Calculated properties

Formula, Symmetry, Case, Method, Remark, Result, lab value
InYSSe, R3m, -, DFT-r2SCAN, -, lowest q = 0 optical phonon frequency ν_opt (minus sign if imaginary) 45.82 cm⁻¹, -
SnPb5S5Se, P3m1, "under biaxial strain of +3.6% in the (0001) plane, other dimensions fixed", DFT-PBEsol, -, lowest q = 0 optical phonon frequency ν_opt (minus sign if imaginary) -54.25 cm⁻¹, -
Al2GaP3, P3m1, (0001)-plane biaxial strain: -1.2%, PET-MAD-S 1.6+D3(BJ) (machine-learned potential), -, directionally averaged lattice thermal conductivity κ_L at 300 K 55.71 W m-1 K-1; κ_L perpendicular to c at 300 K 62.72 W m-1 K-1; c-axis lattice thermal conductivity at 300 K 41.71 W m-1 K-1; average lattice thermal conductivity of the isotopically pure crystal at 300 K 57.24 W m-1 K-1, -
rock-salt quicklime, -, uniaxial strain ε = +3% along [110], rigid-ion Morse (force field), -, volume 13.8 Å³ per atom, "unstrained CaO (Fm-3m): volume = 13.97 Å³/atom (293 K, diffraction)"
Ga5InPAs5, Pmm2, using the InGa5PSb5 cell parameters, DFT-r2SCAN, -, mean nearest-neighbour distance 2.622 angstrom; average nearest-neighbor distance at the 4-coordinate As site 2.652 angstrom, -
aluminum arsenate (AlAsO4), I41/amd, -, SevenNet-0 (machine-learned potential), -, volume 10.1 Å³ per atom, "AlAsO4 (P3121): volume = 13.61 Å³/atom (173 K, diffraction)"
hafnia (HfO2), Pmn21, -, HSE06+BSE, -, lowest direct exciton binding energy 0.777 eV; lowest optically allowed excitonic transition energy 5.309 eV; n(589 nm) with excitonic effects 2.156, HfO2 (phase not stated): refractive index = 2.08 (at 480 nm)
NiAs-type MgTe, P63/mmc, "+1.5% biaxial strain in the (0001) plane, other dimensions held", evGW0@r2SCAN, -, calculated smallest direct gap 3.013 eV, unstrained MgTe (F-43m): band gap = 3.5 eV (quoted in the Experimental column of Table 1)
molybdenum (Mo), Im-3m, -, revTPSS, -, volume 15.6 Å³ per atom, volume = 15.59 Å³/atom (diffraction)
AlCuV2, I4/mmm, -, DFT-r2SCAN, -, "DOS near E_F (about ±0.2 eV) 0.666 states/eV per atom; mean Fermi speed 3.761 10⁵ m/s; Drude plasma energy ħω_p averaged over directions 4.944 eV; ω_p (basal plane) 5.595 eV; bare c-axis plasma frequency ω_p,c 3.274 eV; ρ_0λ averaged over transport directions 9.270 10⁻¹⁶ Ω m²", -
Cu2AgSbTe4, I-42m, at p = 4 GPa, DFT-HSE06, doubtful, calculated band-gap energy 0.46 eV, -
RuW4, I4/m, -, PET-OMAD-S (machine-learned potential), -, G_H 106.3 GPa; Hill-averaged Young's modulus 285.4 GPa; elastic constant C11 436.0 GPa; elastic constant C12 213.1 GPa; elastic constant C13 248.7 GPa; elastic constant C33 415.7 GPa, -
InAlSc, F-43m, -, LDA+SOC, -, DOS near E_F (about ±0.2 eV) 0.714 states/eV per atom; mean Fermi speed 3.955 10⁵ m/s, -
ZnCd3Se4, R3m, -, DD-RSH-CAM, -, calculated smallest direct gap 2.095 eV, -
TiTa2N3, P-62c, -, DFT (LDA), -, DOS near E_F (about ±0.4 eV) 0.268 states/eV per atom, -
MgHfN2, I-42d, -, DFT-HSE06, doubtful: it includes the strain energy of another functional's geometry, formation energy per atom -1.33 eV atom⁻¹, -
magnesium selenide (MgSe), P42/mnm, -, PET-OMat-S (machine-learned potential), -, volume 28.1 Å³ per atom, -
Sn2Sc6SiTe3, C2/m, at p = 1.5 GPa, DFT-r2SCAN, -, DOS near E_F (about ±0.4 eV) 0.244 states/eV per atom, -
Al2GaPtCa, I4mm, -, WC, -, formation energy per atom -0.74 eV atom⁻¹, -
Mn5NiSn2N2, I4/mmm, -, SevenNet-l3i5 (machine-learned potential), -, formation energy per atom -0.20 eV atom⁻¹, -
ZnCd3S3Se, P3m1, -, DFT (LDA), without LO-TO splitting, highest optical phonon frequency at Γ 333 cm⁻¹, -
AlHfSc2N, P4/mmm, -, DFT-r2SCAN, -, calculated band-gap energy 0.00 eV, -
HgSr2P2, I4/mmm, -, PET-OMat-S (machine-learned potential), -, lowest q = 0 optical phonon frequency ν_opt (minus sign if imaginary) 46.35 cm⁻¹, -
BiIn2NaI6, R3, -, HISS, -, lowest q = 0 optical phonon frequency ν_opt (minus sign if imaginary) 28.88 cm⁻¹, -